First-principles data

* Ca2 F2 O2 (space group No. 64): HSE06 theoretical least direct gap 5.72 eV
* Ba1 Be2 O4 Zn1 (space group No. 190): PBEsol theoretical least direct gap 2.81 eV
* Cu2InAlTe4 (space group I-4): HSE06 theoretical least direct gap 1.54 eV, theoretical band gap with spin-orbit coupling 1.30 eV
* K2 S2 Sn1 (space group No. 14): HSE06 theoretical least direct gap 3.04 eV
* ordered Hg0.4Cd0.4Zn0.2Te (space group No. 5): HSE06 theoretical least direct gap 0.94 eV, theoretical band gap with spin-orbit coupling 0.64 eV
* Rb2ZnTe2 (space group Ibam): HSE06 theoretical least direct gap 2.89 eV, theoretical band gap with spin-orbit coupling 2.66 eV
* MgGeAs2 (space group I-42d): HSE06 theoretical least direct gap 1.51 eV, density 4.15 g/cm³, energy above competing phases 8 meV/atom
* Ba4Zr3O10 (space group I4/mmm): HSE06 theoretical least direct gap 4.90 eV, theoretical band gap with spin-orbit coupling 4.71 eV, density 6.16 g/cm³, energy above competing phases 0 meV/atom
* Cu2 K1 Se4 V1 (space group No. 40): HSE06 theoretical least direct gap 1.79 eV, theoretical band gap with spin-orbit coupling 1.74 eV
* Cs2BaNb2O7 (space group Fmm2): HSE06 theoretical least direct gap 4.12 eV, theoretical band gap with spin-orbit coupling 3.62 eV
* Sb2 Se2 Te1 (space group No. 166): HSE06 theoretical least direct gap 0.82 eV
* Ba1 Nb1 O6 Pr1 Sr1 (space group No. 2): HSEsol (remark: 4f levels left out) theoretical least direct gap 4.76 eV, theoretical band gap with spin-orbit coupling 4.64 eV
* trigonal yttrium oxysulfide: HSE06 theoretical least direct gap 4.38 eV, theoretical band gap with spin-orbit coupling 4.08 eV, density 4.92 g/cm³, energy above competing phases -96 meV/atom; vs lab value: band gap = 4.6 eV, density = 4.9 g/cm³ (Tb-activated phosphor)
* Ga4 P4 S1 Zn1 (space group No. 160): HSE06 theoretical least direct gap 2.38 eV, theoretical band gap with spin-orbit coupling 2.22 eV
* Pr1 Te4 Tl1 (space group No. 125): r2SCANh (remark: 4f levels left out) theoretical least direct gap 1.79 eV, theoretical band gap with spin-orbit coupling 0.73 eV
* BaCu2SnS4 (space group I222): HSE06 theoretical least direct gap 2.01 eV, theoretical band gap with spin-orbit coupling 1.96 eV; vs lab value: BaCu2SnS4 (P31): band gap = 2.05 eV; BaCu2SnS4 (trigonal, P31): band gap = 1.88 eV
* As1 Ca1 Li1 (space group No. 62): HSE06 theoretical least direct gap 1.83 eV, theoretical band gap with spin-orbit coupling 1.77 eV, density 3.29 g/cm³, energy above competing phases -81 meV/atom
* Ag2Te3S (space group Cc): HSE06 theoretical least direct gap 0.60 eV
* B8 F32 Ga7 Lu1 (space group No. 121): HSE06 theoretical least direct gap 1.55 eV, theoretical band gap with spin-orbit coupling 1.53 eV
* Bi2 Ni1 O6 (space group No. 136): r2SCANh theoretical least direct gap 0.47 eV, density 8.53 g/cm³
* Ba4 N4 Zr1 (space group No. 2): HSE06 theoretical least direct gap 1.85 eV, theoretical band gap with spin-orbit coupling 1.84 eV
* FeCH3PO3·H2O (space group No. 4): HSE06 theoretical least direct gap 4.13 eV
* perovskite YTiO3 (space group No. 62): HSE06 theoretical least direct gap 2.18 eV, density 5.34 g/cm³, energy above competing phases -11 meV/atom; vs lab value: band gap = 1.0 eV (orthorhombic perovskite, Mott gap)
* MgCdSeS (space group P3m1): HSE06 theoretical least direct gap 2.39 eV, theoretical band gap with spin-orbit coupling 2.25 eV
* Ca1 Nb2 O4 (space group No. 60): HSE06 theoretical least direct gap 2.40 eV, theoretical band gap with spin-orbit coupling 2.19 eV, density 5.52 g/cm³, energy above competing phases 18 meV/atom
* Br6 Li2 Na1 Sc1 (space group No. 5): r2SCAN+rVV10 theoretical least direct gap 3.68 eV
* Mg2AsN3 (space group Cmc21): HSE06 theoretical least direct gap 4.29 eV, theoretical band gap with spin-orbit coupling 4.16 eV, density 3.85 g/cm³, energy above competing phases -87 meV/atom
* Ag2 Ge1 Hg1 S3 Se1 (space group No. 8): HSE06 theoretical least direct gap 1.06 eV, theoretical band gap with spin-orbit coupling 1.05 eV, density 5.71 g/cm³, energy above competing phases 14 meV/atom
* As2 Hg1 O6 (space group No. 162): HSE06 theoretical least direct gap 3.44 eV, theoretical band gap with spin-orbit coupling 2.54 eV
* rhombohedral Ba2BiSbO6: HSE06 theoretical least direct gap 3.95 eV, theoretical band gap with spin-orbit coupling 2.57 eV
* Ca3 Ge1 O9 Si2 (space group No. 2): HSE06 theoretical least direct gap 6.41 eV
* monoclinic gallium oxide, non-spin-polarized: r2SCAN+U theoretical least direct gap 3.05 eV; vs lab value: Ga2O3 (β, monoclinic, C2/m): smallest direct gap = 4.76 eV